With PBEsol, we obtain for a tin-on-indium substitution (SnIn) in InAlPAs [R3m, rhombohedral] ((0001) biaxial strain ε$_∥$ = -1.5% (ordered-cell indexing), 1 of 7 sublattice sites) a lattice constant a of 4.014 Å, a lattice constant c of 20.38 Å, a mean distance from the doped site to its 4 nearest neighbours of 2.578 Å and a change in volume per atom of 0.598 %.
Calculations on a (010) film of HfTiSi2 (about 10 Å thick (on the ordered crystal's own axes)) with PBEsol yield a work function of 4.00 eV.
Calculations on a neutral indium monovacancy (VIn) (4-fold site) in a sheet of In$_2$GaSe$_4$ (calculated in a cell of 28 atoms) with revPBE (remark: doubtful) yield a density of states within about 0.4 eV of the Fermi level of 0.124 states/eV per atom.
Calculations on tungsten(IV) sulfide (WS$_2$) [P6$_3$/mmc, hexagonal] with PET-MAD-S 1.6+D3(BJ) (machine-learned potential) yield a volume of 18.0 Å³/atom. In experiments on it, the volume is 17.68 Å³/atom (diffraction).